| compound | symmetry | case | functional | result | observed |
|---|---|---|---|---|---|
| PtSnTh | F-43m | Zr at the Th position, 1 in 8 | r2SCAN meta-GGA | lattice constant a 6.748 Å; mean distance from the doped site to its 4 nearest neighbours 2.789 Å; change in volume per atom -2.124 % | - |
| CuNiS2Se2 | P2/m | - | DFT (PBEsol) | lattice constant a 4.785 Å; lattice constant b 3.637 Å; lattice constant c 5.743 Å; density 5.720 g/cm³; mean distance to the nearest neighbour 2.286 Å; β of the conventional cell 90.64 ° | - |
| CoCuAl3 | P3m1 | Pt substituting for Cu, 1 in 6 | DFT (PBEsol) | lattice constant a 4.044 Å; lattice constant c 4.934 Å; mean distance from the doped site to its 11 nearest neighbours 2.607 Å; change in volume per atom 1.048 % | - |
| ilmenite CdSnO3 | R-3 | - | DFT-LDA | lattice constant a 5.438 Å; lattice constant c 14.73 Å; density 7.370 g/cm³; mean distance to the nearest neighbour 2.072 Å; shortest distance between two atoms 2.041 Å | a = 5.453, c = 14.96 Å; CdSnO3 (perovskite type, Pnma): density = 7.615 g/cm³ (X-ray cell volume) |
| ordered Mg0.5Cd0.5Se | P3m1 | P at the Se position (next to 1 Cd and 3 Mg), 5.56% P | DFT (PBE) | lattice constant a 4.306 Å; lattice constant c 7.028 Å; mean distance from the doped site to its 4 nearest neighbours 2.515 Å; change in volume per atom -0.488 % | - |
| ordered W0.5Mo0.5Te2 | Pmn2_1 | - | PBE+D3(BJ) | lattice constant a 3.476 Å; lattice constant b 6.291 Å; lattice constant c 13.31 Å; density 9.012 g/cm³; mean distance to the nearest neighbour 2.731 Å; mean spacing of the layers 6.657 Å | - |
| rock-salt TiC | Fm-3m | N substituting for C, 1 in 27 | DFT (PBE) | lattice constant a 4.331 Å; mean distance from the doped site to its 6 nearest neighbours 2.163 Å; change in volume per atom -0.225 % | - |
| Ca2InN | Cmcm | - | DFT (PBE) | lattice constant a 3.514 Å; lattice constant b 20.36 Å; lattice constant c 5.006 Å; density 3.876 g/cm³; mean distance to the nearest neighbour 2.529 Å; shortest distance between two atoms 2.364 Å | a = 3.532, b = 20.204, c = 4.969 Å (X-ray diffraction, on the paper's own axes); Ca2InN (orthorhombic): density = 3.915 g/cm³ (single crystal, 160 K, X-ray density from lattice parameters) |
| fluorite-type NiSi2 | - | Cu at the Ni position, 12.5% Cu | DFT (PBEsol) | lattice constant a 5.421 Å; mean distance from the doped site to its 8 nearest neighbours 2.387 Å; change in volume per atom 1.653 % | - |
| MoN2V | P3m1 | Fe at the vanadium position (site 1 of 2), 25% Fe | DFT (PBEsol) | lattice constant a 2.792 Å; lattice constant c 10.88 Å; mean distance from the doped site to its 6 nearest neighbours 2.117 Å; change in volume per atom 0.477 % | - |
| CdZn2S3 | I-4m2 | - | DFT (PBE) | lattice constant a 3.944 Å; lattice constant c 16.98 Å | - |
| CNTi2 | Pmmn | - | DFT (PBEsol) | lattice constant a 3.004 Å; lattice constant b 4.245 Å; lattice constant c 6.022 Å | - |
| NiSnZr | I-4m2 | Al at the Sn position, under -1% of biaxial strain in the (001) plane, 1 in 8 | DFT (PBEsol) | lattice constant a 4.249 Å; lattice constant c 6.081 Å; mean distance from the doped site to its 4 nearest neighbours 2.577 Å; change in volume per atom -0.238 % | - |
| F2Sn | Fm-3m | - | DFT (PBEsol) | lattice constant a 5.796 Å; density 5.345 g/cm³; mean distance to the nearest neighbour 2.510 Å; shortest distance between two atoms 2.510 Å | F2Sn (C2/c): density = 4.85 g/cm³ (293 K) |
| TaNbC2 | R-3m | V substituting for Nb, 1 in 7 | DFT (PBEsol) | lattice constant a 3.132 Å; lattice constant c 15.34 Å; mean distance from the doped site to its 6 nearest neighbours 2.189 Å; change in volume per atom -1.161 % | - |
| Ta3TiC4 | P4/mmm | - | DFT (PBEsol) | lattice constant a 3.121 Å; lattice constant c 8.818 Å | - |
| Cr4GaAlC2 | P-6m2 | P substituting for C, 25% P | DFT (PBE) | lattice constant a 2.860 Å; lattice constant c 13.13 Å; mean distance from the doped site to its 6 nearest neighbours 2.340 Å; change in volume per atom 4.651 % | - |
| 4H-S2Sn | - | - | PBE+D3(BJ) | lattice constant a 3.663 Å; lattice constant c 11.62 Å | a = 3.65, c = 11.8 Å (berndtite-4H) |
| NaLaO2 | R-3m | Zn substituting for Na, 1 in 7 | DFT (PBEsol) | lattice constant a 3.660 Å; lattice constant c 16.37 Å; change in volume per atom -0.305 % | - |
| C3GeSi3Sn | P3m1 | Sb at the Ge position, 1 in 4 | DFT-LDA | lattice constant a 3.265 Å; lattice constant c 12.01 Å; mean distance from the doped site to its 4 nearest neighbours 2.684 Å; change in volume per atom 0.734 % | - |
| GaN | - | Zn at the Ga position, 1 in 18 | DFT (PBEsol) | lattice constant a 3.182 Å; lattice constant c 5.202 Å; mean distance from the doped site to its 4 nearest neighbours 2.004 Å; change in volume per atom 0.236 % | - |
| ordered In0.75Ga0.25N | P3m1 | O at the N position (site 4 of 4), 1 in 16 | DFT (PBEsol) | lattice constant a 3.453 Å; lattice constant c 11.29 Å; mean distance from the doped site to its 4 nearest neighbours 2.199 Å; change in volume per atom 0.581 % | - |
| 2H epsilon-GaSe | - | Si at the Ga position (site 1 of 2), 1 in 16 | PBE+D3(BJ) | lattice constant a 3.786 Å; lattice constant c 15.73 Å; mean distance from the doped site to its 4 nearest neighbours 2.386 Å; change in volume per atom -0.289 % | - |
| In2Ga2AlP5 | Cm | - | r2SCAN meta-GGA | lattice constant a 13.18 Å; lattice constant b 3.980 Å; lattice constant c 9.772 Å; density 4.090 g/cm³; mean distance to the nearest neighbour 2.401 Å; β of the conventional cell 119.2 ° | - |